Computed values

formula & space group & case & theory & volume [Å³ per atom] & observed \\
\hline
Ba4SiGeTe4Se4 & Pm & - & vdW-DF2 & 38.2 & - \\
BaTa2Se6 & P-31m & - & PBEsol & 28.8 & - \\
manganese copper nitride Mn$_3$CuN & P-4m2 & - & PBEsol & 10.5 & - \\
LaAuSO2 & P21 & - & r²SCAN & 20.4 & - \\
lead titanium tin oxide PbTi$_2$SnO$_6$ & Amm2 & +3.6% isotropic strain within the (001) plane & SevenNet-0 (machine-learned potential) & 14.0 & - \\
Co-Al compound CoAl$_2$ & I4/mmm & - & LDA & 12.3 & - \\
BAlN$_2$ & R3m & - & PET-OMAD-S (machine-learned potential) & 8.2 & - \\
Ba-Mg-In compound BaMgIn$_3$ & I-4m2 & +0.5% isotropic strain within the (001) plane & PBEsol & 28.7 & - \\
Y-Zn-Al-In compound Y$_3$ZnAlIn & I4/mmm & - & HSE06 & 24.3 & - \\
SrCO$_3$ & R32 & - & r²SCAN & 14.5 & SrCO3 (Pnma): volume = 12.76 Å³/atom (diffraction) \\
Cu2Ag & P4/nmm & - & AM05 & 13.7 & - \\
Na$_2$TeO$_4$ & I-42m & - & SevenNet-0+D3(BJ) (machine-learned potential) & 19.0 & Na2TeO4 (Pbcn): volume = 13.22 Å³/atom (diffraction) \\
B$_7$P$_3$As$_2$Sb$_2$ & R3m & - & PET-OMat-S (machine-learned potential) & 14.2 & - \\
Nb-W compound NbW$_3$ & Fm-3m & - & mBEEF & 15.8 & - \\
yttrium palladium telluride YPd$_5$Te & P4/mmm & - & vdW-DF3-opt2 & 18.4 & - \\
ruthenium aluminum silicide Ru$_2$AlSi & Fm-3m & - & rev-vdW-DF2 & 12.9 & - \\